Calculated properties

formula & symmetry & case & expt. & theory & remark & result \\
\hline
triclinic C$_{24}$H$_{16}$F$_{4}$I$_{2}$N$_{2}$ & P-1 & uniaxially strained by +2.4% along [010], zero transverse strain & - & rVV10 & doubtful & m$_{e}$* 6.31 mₑ \\
monoclinic Br2 Ga1 & C2/m & at 6 GPa & - & LDA & - & calculated bandgap 2.22 eV \\
hexagonal SrNiO$_{3}$ & - & at 3 GPa & - & revM06 & - & calculated lowest direct bandgap 5.128 eV; median optical transition energy E$_{med}$ 7.780 eV \\
rhombohedral Co3 U1 & R-3m & biaxially strained by +4.5% in the (0001) plane & - & LDA & - & DOS within ~0.4 eV of E$_{F}$ 1.758 states/eV per atom; total energy per atom referenced to zero strain 64.07 meV atom⁻¹; direction-averaged in-plane stress σ$_{ip}$ (positive for tension) 16.76 GPa \\
monoclinic Al8 Pd3 Pt3 & P2/m & - & - & r2SCAN+rVV10 & - & DOS within ~0.4 eV of E$_{F}$ 0.255 states/eV per atom \\
Sr2BiI & R-3m & P2/m order with 50% unlike pairs & - & WC & doubtful: it includes the strain energy of another functional's geometry & energy relative to the R-3m ordering -0.028 meV atom⁻¹ \\
orthorhombic C1 O2 & Pbcn & at 1.5 GPa & - & HSE06+D3 & - & maximum distance from C to its first-shell neighbors 1.161 Å \\
rock-salt BaO & - & - & - & r²SCAN & - & volume per atom 21.3 Å3/atom \\
monoclinic Ag1 Co6 Cu1 & C2/m & - & - & SevenNet-0 (machine-learned potential) & - & lowest optical phonon frequency at Γ (imaginary shown as negative) 100.3 1/cm \\
tetragonal Bi1 La4 S7 & P-4m2 & - & - & r²SCAN & - & DOS within ~0.4 eV of E$_{F}$ 0.221 states/eV per atom \\
Mg2Y6N & Fm-3m & - & - & PBEsol+D3(BJ) & - & DOS within ~0.2 eV of E$_{F}$ 1.149 states/eV per atom \\
orthorhombic Nb2 Pd1 & Fmmm & - & - & HISS & - & calculated bandgap 0.00 eV \\
orthorhombic Bi2 Fr9 Sb1 & Immm & biaxially strained by -2.25% in the (010) plane, cell otherwise fixed & - & HSE06 & - & calculated bandgap 0.28 eV \\
CaTiIrGa & F-43m & - & - & SCAN & - & volume per atom 16.3 Å3/atom \\
tetragonal Mg5 Zr3 & I4/mmm & - & - & MACE-MPA-0 (machine-learned potential) & - & bulk modulus B$_{0}$ 65 GPa \\
tetragonal Co1 Ni4 Pd2 Pt1 & P4/mmm & - & - & LDA & - & magnetic moment 0.67 μB/atom \\
rhombohedral Al2 Ga2 N3 P1 & R3m & - & - & PET-MAD-S 1.6 (machine-learned potential) & - & lowest optical phonon frequency at Γ (imaginary shown as negative) 87.88 1/cm \\
GdGa2 & P6/mmm & +2% uniaxial strain along [1-100] & - & r²SCAN & - & DOS within ~0.2 eV of E$_{F}$ 0.363 states/eV per atom; average band velocity magnitude at E$_{F}$ 6.390 10⁵ m/s; spin polarisation near the Fermi level -7.39 %; largest local spin magnetic moment μ$_{spin}$ 6.874 μB; total energy per atom referenced to zero strain 4.361 meV atom⁻¹; uniaxial stress σ (positive in tension) 3.339 GPa \\
V3NbAl2N2 & P3m1 & - & - & PET-MAD-S 1.6 (machine-learned potential) & without LO-TO splitting & ω$_{max}$(Γ) 529 1/cm \\
KCN5O2 & Cc & -0.5% biaxial strain in the (001) plane & - & r²SCAN & doubtful & hole effective mass m$_{h}$* harmonically averaged over directions 4.468 mₑ \\
orthorhombic Mg4 S1 Se3 & Pmn2$_{1}$ & - & - & HSE06 & - & calculated lowest direct bandgap 3.848 eV \\
orthorhombic Al2 Co1 Ir2 Ti2 V1 & I222 & - & - & PET-OMat-S (machine-learned potential) & - & heat of formation -0.73 eV/atom \\
gadolinium gallium garnet (Gd$_{3}$Ga$_{5}$O$_{12}$) & - & - & shear modulus = 88.41 GPa (garnet, single crystal, 293 K, Hill average of single-crystal constants, adiabatic, ultrasonic pulse), Young's modulus = 225 GPa (garnet, single crystal), C11 = 287.03 GPa (garnet, single crystal, 293 K), C12 = 116.01 GPa (garnet, single crystal, 293 K), C44 = 90.2 GPa (garnet, single crystal, 293 K) & GGA-PBEsol & - & Hill shear modulus 80.69 GPa; Young's modulus (Voigt–Reuss–Hill average) 208.5 GPa; second-order elastic constant C$_{11}$ 269.6 GPa; second-order elastic constant C$_{12}$ 115.6 GPa; second-order elastic constant C$_{44}$ 83.22 GPa; largest local spin magnetic moment μ$_{spin}$ 6.880 μB \\
orthorhombic CsPbBr3 & Pnma & - & - & B1WC & - & calculated bandgap 3.75 eV \\
orthorhombic Ba1 O3 Si1 & P2$_{1}$2$_{1}$2$_{1}$ & at 6 GPa & - & DD-r2SCANH & - & calculated lowest direct bandgap 8.640 eV \\
rhombohedral F1 Si1 Sr1 & R-3m & - & - & SevenNet-l3i5 (machine-learned potential) & - & bulk modulus B$_{0}$ 58 GPa \\
trigonal Br3 H2 I1 Sc2 & P3m1 & - & - & rev-vdW-DF2 & - & calculated lowest direct bandgap 2.210 eV \\
rhombohedral Au2 Pd3 Sn3 & R-3m & - & - & PET-OMAD-S (machine-learned potential) & - & second-order elastic constant C$_{44}$ 46.20 GPa; polycrystalline Poisson's ratio ν (Hill average) 0.398; isotropic aggregate V$_{P}$ 3.474 km s⁻¹; transverse sound velocity v$_{t}$ of the polycrystalline aggregate 1.430 km s⁻¹; θ$_{D}$^el 183.4 K \\
rock-salt GaTe & Fm-3m & uniaxial [110] strain of +0.5% & unstrained GaTe (C2/m): volume = 29.94 Å³/atom (diffraction) & LAK & - & volume per atom 26.9 Å3/atom \\
monoclinic Ca2 O12 Pd2 Se1 Te1 & C2 & - & - & r²SCAN & - & volume per atom 12.5 Å3/atom \\
monoclinic Cd1 I4 Nb1 & C2/m & - & - & rev-vdW-DF2 & - & volume per atom 33.6 Å3/atom \\
triclinic Al1 As1 S1 Se3 & P1 & uniaxial [010] strain of -0.8% & - & r2SCAN+D3(BJ) & - & calculated bandgap 1.29 eV \\